First-principles data

Crystal; Space group; Case; lab value; Method; Remark; Result
BaSrNb₂O₆ (barium strontium niobium oxide); Fm3̄m; at p = 10 GPa; -; HISS; without LO-TO splitting; highest-frequency Γ mode without LO–TO splitting 804 1/cm
orthorhombic RuB₂; -; (010)-plane biaxial strain: +0.5%; unstrained RuB2 (Pmmn): volume = 8.97 Å³/atom (diffraction); r2SCAN; -; volume per atom 9.0 Å³/atom
MnPd2In; Fm-3m; -0.75% biaxial strain in the (001) plane; -; r2SCAN; -; volume per atom 16.2 Å³/atom
intermetallic MoCu₂; I4/mmm; -; -; HSE06; -; elastic-constant Debye temperature T_D 371.4 K
intermetallic TaNbW₄Mo₂; P4̄m2; -; -; PET-MAD-S 1.6 (machine-learned potential); -; lowest zone-center optical phonon frequency (negative if imaginary) 114.5 1/cm
BaB₂GeO₆; R3̄; -; -; r2SCAN; -; CBM effective mass 1.20 m0
Sb₃Al₂N₅; I4̄m2; -; -; LDA; -; heat of formation -0.26 eV atom⁻¹
intermetallic BaMg₂Au; Cmcm; -; -; r2SCAN; doubtful; DOS within ~0.2 eV of E_F 0.520 states/eV per atom
In₄NP₂Bi; Pmm2; -; -; PET-OMAD-S (machine-learned potential); -; lowest zone-center optical phonon frequency (negative if imaginary) 26.79 1/cm
Sr₂V₂O₇ (strontium vanadium oxide); C2/m; -; Sr2V2O7 (P41): volume = 14.50 Å³/atom (diffraction); r2SCAN; -; volume per atom 16.4 Å³/atom
intermetallic NbMo₅PtCu; Pmm2; -; -; r2SCAN+SOC; -; volume per atom 15.3 Å³/atom
Ca2Rh; Fm-3m; -; -; r2SCAN; -; "lattice constant a 6.889 Å; mass density 3.720 g/cm^3; average nearest-neighbor distance ⟨d_NN⟩ 2.983 Å"
KRbLi₂Te₂ (potassium rubidium lithium telluride); P4mm; -; -; PBEsol; -; ε_s 8.6
intermetallic BaAg₂Al; R3̄m; -; -; MS2; -; heat of formation -0.24 eV atom⁻¹
Y2S2BrI; Pmm2; -; -; rVV10; -; heat of formation -2.17 eV atom⁻¹
CdAl₂O₄ (cadmium aluminum oxide); Pnma; -; -; r2SCAN; doubtful; directionally averaged hole effective mass (harmonic mean) 3.148 m0